Compound	Symmetry	Case	Functional	Remark	Result	expt.
Ge2N2O	Cm	Sn substituting for Ge, 1 in 12	PBEsol	doubtful: it relaxed to a cell whose proportions differ from the given one's by over 8%	calculated largest E_g near the Fermi energy 2.501 eV; calculated energy gap between occupied and unoccupied states 2.501 eV	-
alpha-cristobalite GeO2	P41212	-	PBEsol	-	calculated largest E_g near the Fermi energy 3.375 eV; calculated energy gap between occupied and unoccupied states 3.375 eV	GeO2 (rutile, P42/mnm): band gap = 4.6 eV
monoclinic CdSn3Zn2O6	Pm	-	HSE06+D3	-	calculated largest E_g near the Fermi energy 0.996 eV; calculated energy gap between occupied and unoccupied states 0.996 eV	-
rhombohedral ordered Cd0.5Zn0.5S0.75Se0.25	R3m	magnesium substituting for cadmium (Mg_Cd) (site 1 of 4), 1 in 12	r2SCAN	-	calculated largest E_g near the Fermi energy 1.069 eV; calculated energy gap between occupied and unoccupied states 1.069 eV	-
cubic K2NaCrH6	Fm-3m	-	M05	-	calculated largest E_g near the Fermi energy 4.862 eV; calculated energy gap between occupied and unoccupied states 4.862 eV; maximum spin magnetic moment on a single atom 3.140 μB	-
Pb4Cd3SnSe8	Pm	neutral Sn-on-Pb antisite (site 1 of 4), 32-atom cell	r²SCAN+rVV10	-	calculated largest E_g near the Fermi energy 0.445 eV; calculated energy gap between occupied and unoccupied states 0.445 eV	-
MgGa2Te4	R-3m	-	HSE06+D3(BJ)	-	calculated largest E_g near the Fermi energy 0.668 eV; calculated energy gap between occupied and unoccupied states 0.668 eV	-
tetragonal SrTiO3	I4/mcm	Bi substituting for Ti, 1 in 8	ωB97X	-	calculated largest E_g near the Fermi energy 1.810 eV; calculated energy gap between occupied and unoccupied states 0.000 eV	undoped SrTiO3 (perovskite, I4/mcm): band gap = 3.22 eV (single crystal, 8 K, photoluminescence)
CuAu-type copper indium disulfide	-	bromine substituting for sulfur (Br_S), 1 in 16	HSE06	-	calculated largest E_g near the Fermi energy 1.006 eV; calculated energy gap between occupied and unoccupied states 0.000 eV	undoped CuInS2 (I-42d): band gap = 1.5 eV (optical absorption and thermoreflectance)
tetragonal Fr2AsCl5	I4mm	neutral francium monovacancy (V_Fr), 32-atom cell	N12	doubtful: the moment doesn't fit the electron count, so bands are partly filled on this k-mesh	calculated largest E_g near the Fermi energy 3.274 eV; calculated energy gap between occupied and unoccupied states 0.000 eV	-
BeBr2	Ibam	Se substituting for Br, 5% Se	PBEsol+D3	-	calculated largest E_g near the Fermi energy 3.982 eV; calculated energy gap between occupied and unoccupied states 0.851 eV	-
monoclinic KNaZnO2	C2/c	selenium substituting for oxygen (Se_O), 25% Se	DD-r²SCANH	-	calculated largest E_g near the Fermi energy 4.353 eV; calculated energy gap between occupied and unoccupied states 4.353 eV	-